DFT results

orthorhombic Sc₂AsPO₈ in Amm2, no. 38 by revTPSS (remark: doubtful) => directional harmonic mean hole mass ⟨1/m_h*⟩⁻¹ 3.786 m₀
AgTlO2 in R-3m, (11-20) surface, 6.9 Å film by r²SCAN+D4 => electron affinity 5.1 eV
TiVO3 in R3c by GGA-PBEsol (remark: not the ground state; doubtful) => formation energy from the elements -2.7 eV atom⁻¹
hexagonal SnTiZr in P6̄2m, no. 189 by r2SCAN meta-GGA => mean atomic volume 21 Å³ per atom
ximengite (BiPO₄), Sb-on-P substitution, site fraction 1/6 by HSE06 hybrid DFT => calculated max. energy gap near E_F 4.427 eV, calculated E_gap (HOMO-LUMO) 4.427 eV [expt.: BiPO4 (P21/c): optical gap 3.8 eV (from a Tauc plot for an indirect gap, at an unstated temperature, by diffuse reflectance, on a powder)]
tetragonal In₃AgAs₂Te₂ in P4̄m2, no. 115, Ga-on-In substitution (next to 2 As and 2 Te), site fraction 1/12 by r2SCAN meta-GGA => cell parameter a 4.416 Å, c-axis length 12.65 Å, average of the 4 shortest interatomic distances from the doping site 2.586 Å, lattice volume change on a per-atom basis -1.309 %
tetragonal Ti₄Eu₃BaO₁₀ in I4/mmm, no. 139 by MACE-MPA-0 (machine-learned potential) => isotropic shear modulus μ (Hill approximation) 63.73 GPa, polycrystalline Young's modulus (Hill) 164.0 GPa, maximum phonon frequency at Γ (simulation cell) 591.1 1/cm, alloy formation enthalpy from the P4/mmm parent compounds Ba₂Ti₂O₅ and Eu₂Ti₂O₅ 36.27 meV/atom, isotropic Poisson ratio (VRH) 0.287, longitudinal wave velocity of the polycrystalline aggregate 5.825 km s⁻¹
monoclinic ordered InGa₀.₅Al₀.₅Se₃ in C2/c, no. 15, (001) surface, thickness t = 5.3 Å by HSE06 hybrid DFT => ionization potential (IP) 6.1 eV
monoclinic AlCuSeTe in Cc, no. 9 by HSE06 hybrid DFT => mean atomic volume 25 Å³ per atom
orthorhombic Pb₃SnNb₂ in Fdd2, no. 43 by GGA-PBEsol => mean atomic volume 23 Å³ per atom
AuAg2 in I41/amd, neutral Ag vacancy (next to 8 Ag and 4 Au), 24-atom cell by r2SCAN meta-GGA => average outward movement of the atoms coordinating the defect site -0.032 Å, maximum host-atom displacement Δr_max 0.076 Å
tetragonal Pt₂FeW in P4/mmm, no. 123, (110) surface, thickness t = 5.8 Å by HSEsol => density of electronic states g(E) within roughly 0.2 eV on either side of the Fermi level 0.452 states/eV per atom, DOS spin polarization near E_F -23.27 %, maximum site-projected spin moment 3.583 μ_B
Sc₃SiSe, (100) surface slab, ~15 Å thick, indexed on the ordered crystal's axes by MS0 => density of electronic states g(E) within roughly 0.2 eV on either side of the Fermi level 0.835 states/eV per atom
orthorhombic Sc₂Te₃ in Fddd, no. 70, (001) surface, thickness t = 6.1 Å by HISS => electron affinity 3.8 eV
InGaTeS5 in P1 by r2SCAN meta-GGA => isotropic shear modulus μ (Hill approximation) 9.23 GPa, polycrystalline Young's modulus (Hill) 23.06 GPa, isotropic Poisson ratio (VRH) 0.250, longitudinal wave velocity of the polycrystalline aggregate 2.796 km s⁻¹, v_t (polycrystal) 1.615 km s⁻¹, Debye characteristic temperature from elastic data 176.4 K
Cd4ZnSe5 in R3m by PET-OMat-S (machine-learned potential) => C44 14.80 GPa, isotropic Poisson ratio (VRH) 0.336, longitudinal wave velocity of the polycrystalline aggregate 3.587 km s⁻¹, v_t (polycrystal) 1.784 km s⁻¹, Debye characteristic temperature from elastic data 194.9 K